First-principles data

Q: What does r2SCAN+U with independent particles and r2SCAN+U's gap, where absorption reaches 1 per μm give for spinel Cu2GeO4 (I41/amd, #141)?
A: The photon energy at which absorption reaches 1 per μm is 2.42 eV.

Q: What does r²SCAN give for In2PbS4 (C2/m, #12) (NM calculation)?
A: The volume is 25.1 Å³ per atom.
Measurements on In2PbS4 (Pnma) find a volume of 22.13 Å³/atom (diffraction).

Q: What does r²SCAN give for Mg2FeAlPO3 (P4/nmm)?
A: The lowest optical vibration at Γ is -218 cm⁻¹ and the highest vibration at Γ, without the longitudinal shift is 840 cm⁻¹.

Q: What does strained cells' levels (r2SCAN, without spin-orbit coupling) give for NaBiGeTe3 (P3m1)?
A: The electrons' deformation potential is 3.7 eV.

Task: estimate the Boltzmann equation in r2SCAN+U result for α-Ti3Na2Cl8 (remark: without scattering by spins).
Answer: ratio of the lattice thermal conductivity in r2SCAN+U at 300 K in the best direction to that in the worst 1.49, lattice thermal conductivity in r2SCAN+U at 300 K in the worst direction 1.31 W/(m K) and mean lattice thermal conductivity at 300 K by the Boltzmann equation in r2SCAN+U 1.71 W/(m K)

Task: estimate the strained cells' stresses (r2SCAN+rVV10) result for Ca2AsBr (R-3m, #166) (temperature: 900, bands: hse06, carriers: holes, doping: 19).
Answer: longitudinal modulus, as AMSET was given it 68 GPa

Q: What does r²SCAN give for the (111) surface of Ti3Co5 (Cmmm)?
A: The surface energy is 2.64 J/m².

Q: What does r²SCAN give for Al2Ga2SmCa (Imm2, #44) (remark: 4f levels left out)?
A: The calculated band gap is 0.00 eV.